Calculated properties

According to PBE, monoclinic ordered Ge₀.₂Si₀.₈ (C2/m, No. 12) (+3% uniaxial strain along [010]) has an a-axis lattice constant of 12.90 Å, a b-axis length of 4.025 Å, a lattice parameter c of 9.510 Å, a density of 2.873 g/cm3, an average nearest-neighbor distance of 2.379 Å and a shortest center-to-vertex distance in the Si coordination polyhedron of 2.367 Å.
According to PBE+D3(BJ), hexagonal MgS (P6₃mc, No. 186) has a theoretical bandgap of 3.6 eV.
According to LDA, tetragonal SnZrPb₂O₆ (P4/mmm, No. 123) has a theoretical bandgap of 2.3 eV.
At the GLLB-SC level, cubic Ti₂BiKO₆ (Fm3̄m, No. 225) (at 8 GPa) shows a theoretical lowest direct bandgap of 4.272 eV. Measurements on K0.5Bi0.5TiO3 (alloy, P4mm) at ambient pressure find an optical gap of 3.01 eV (ceramic, direct, UV-visible).
At the PET-OMat-S (machine-learned potential) level, orthorhombic Ti₈CN₇ (Cmmm, No. 65) shows a Hill-averaged shear modulus GH of 163.9 GPa, an isotropic Young's modulus in the Voigt–Reuss–Hill (VRH) scheme of 410.0 GPa, a Poisson's ratio νH in the Hill approximation of 0.251, a speed of sound (longitudinal, polycrystalline) of 9.661 km/s, a shear sound speed (polycrystalline) of 5.573 km/s and a θD from elastic constants of 863.9 K.
According to PET-OMat-S (machine-learned potential), trigonal AlIn₅N₆ (P31m, No. 157) has a compression modulus of 131 GPa.
At the MACE-MPA-0 (machine-learned potential) level, CaAl2ZrO6 (R32) shows an average volume per atom of 10 Å^3/atom.
According to MACE-MPA-0 (machine-learned potential), rhombohedral ordered W₀.₅Mo₀.₅ (R3̄m, No. 166) has an energy per atom referenced to the P4/mmm structure of 391.7 meV/atom.
At the PBE+D3(BJ) level, hexagonal InTe (P6₃/mmc, No. 194) (-3.6% biaxial strain in the (0001) plane) shows an average volume per atom of 33 Å^3/atom. Experimentally, unstrained InTe (Fm-3m) has a volume of 29.22 Å³/atom (diffraction).
According to GFN1-xTB (tight binding), trigonal MoWS₃Se (P3m1, No. 156) (+1.6% biaxial strain in the (0001) plane, other dimensions held) (remark: doubtful: it relaxed to a cell whose proportions differ from the given one's by over 8%) has a theoretical lowest direct bandgap of 0.631 eV.
At the HSE06@PBE level, a 2D sheet of Ga₅InTe₅Se (+1.5% biaxial strain in its plane) shows a theoretical lowest direct bandgap of 1.845 eV.
According to PBE, cubic ZrBaO₃ (Pm3̄m, No. 221) (+0.75% uniaxial strain along [001]) (remark: doubtful) has an orientationally averaged effective hole mass (harmonic average) of 1.233 m₀.
According to PET-OMat-S (machine-learned potential), hexagonal GaAs (P6₃/mmc, No. 194) (at 4 GPa) has an average volume per atom of 19 Å^3/atom. Experiment gives GaAs (F-43m) at ambient pressure a volume of 22.59 Å³/atom (diffraction).
According to PBE, orthorhombic ordered ReSe₀.₅Te₁.₅ (Imm2, No. 44) (remark: doubtful: it includes the strain energy of another functional's geometry) has an E_form of 0.2 eV atom⁻¹.
At the vdW-DF-cx level, trigonal GeSc₃SbS₇ (P3m1, No. 156) (remark: doubtful) shows an effective mass of electrons of 1.42 m₀.
According to TPSS, Ba2TiPbO6 (Amm2) (+3% biaxial strain in the (001) plane, other dimensions held) has an effective mass of electrons of 0.56 m₀.